DFT results

## MgBe2As2 in P-3m1
r2SCAN results
ρ: 4.017 g/cc
mean nearest-neighbour (NN) spacing: 2.391 Å
a: 3.782 Å
c lattice constant: 6.413 Å
⟨d⟩ from the As site to its 4 NNs: 2.304 Å
experiment: a = 3.781 Å (Guinier powder X-ray diffraction)

## Ti6CoSe2 in P-62m
HSE06 results
computed bandgap: 0.00 eV

## WTa2Mo3 intermetallic in Cmm2
PBEsol results
remark: without LO-TO splitting
highest Γ-point phonon frequency: 255 cm^-1

## Ga3AlPAs3 in Amm2, +0.75% biaxial strain in the (001) plane
PBEsol results
remark: without LO-TO splitting
highest Γ-point phonon frequency: 370 cm^-1

## copper thorium antimonide (Cu2ThSb2) in P-3m1
PBEsol results
bulk modulus: 87 GPa

## hafnium gallium nitride (Hf2GaN) in Cm
GAM results
atomic volume: 15.6 Å3/atom

## Sc2InAl2N5 in R3m
EV93 results
electron effective mass: 0.51 mₑ

## Ni2PdO4 in Cmmm
PBEsol results
remark: not the ground state; doubtful: two programs disagree under PBEsol
formation energy: -0.48 eV atom⁻¹

## lithium copper gallium selenide (LiCuGa2Se4) in I-42m
PET-OMat-S (machine-learned potential) results
bulk modulus: 48 GPa

## Zr2PbO2 in I4/mmm
PBEsol results
density of electronic states g(E) within roughly 0.4 eV on either side of the Fermi level: 0.467 states/eV per atom

## GeS in Pmn21
optB88-vdW results
remark: without LO-TO splitting
highest Γ-point phonon frequency: 215 cm^-1

## Zr3In intermetallic in Pm-3n
PET-OMAD-S (machine-learned potential) results
formation energy: -0.26 eV atom⁻¹

## SrMgPt2Al intermetallic in I-4m2, on the lattice of CaMgPt2Al
HSE06 results
lowest ω_opt(Γ) (< 0 if imaginary): 100.6 cm^-1

## KNaMg2Sn4O10F2 in C2/m
SOGGA11 results
remark: doubtful: it includes the strain energy of another functional's geometry
formation energy: -1.70 eV atom⁻¹

## La3FeRu2Co6 intermetallic in C2/m
HSE06 results
net magnetization: 1.11 μB/atom

## hafnium titanium phosphide (HfTiP) in P4/nmm
HSE06 results
computed bandgap: 0.00 eV

## cadmium manganese selenide (Cd2MnSe3) in P63mc
HSE06 results
remark: not the ground state
atomic volume: 28.1 Å3/atom

## potassium silver fluoride (KAgF6) in R-3m, at 3 GPa
HSE06 results
computed minimum direct band gap: 3.384 eV

## rubidium lithium technetium oxide (Rb2LiTcO4) in I-4
PBEsol results
isotropic shear modulus μ (Hill approximation): 21.24 GPa
Hill Young's modulus E_H: 54.41 GPa
elastic stiffness coefficient c11: 90.40 GPa
elastic stiffness coefficient c12: 23.79 GPa
elastic stiffness coefficient c13: 27.00 GPa

## CuAgO2 in Pmna
PBEsol results
density of electronic states g(E) within roughly 0.2 eV on either side of the Fermi level: 0.506 states/eV per atom

## CuNb2Sb3 in P-4m2, +1.5% uniaxial strain along [001]
vdW-DF2 results
atomic volume: 22.7 Å3/atom

## w-BN in P63mc, -1.5% uniaxial strain along [11-20]
DD-r2SCANH results
computed bandgap: 7.24 eV
experiment: unstrained BN (hexagonal, P63/mmc): band gap 6.4 eV (approximate)

## Mg5CdPt4Au2 in I4/mmm, at 15 GPa
r2SCAN results
lowest ω_opt(Γ) (< 0 if imaginary): 75.87 cm^-1

## In4Al4P3As5 in Cm
r2SCAN results
remark: without LO-TO splitting
highest Γ-point phonon frequency: 408 cm^-1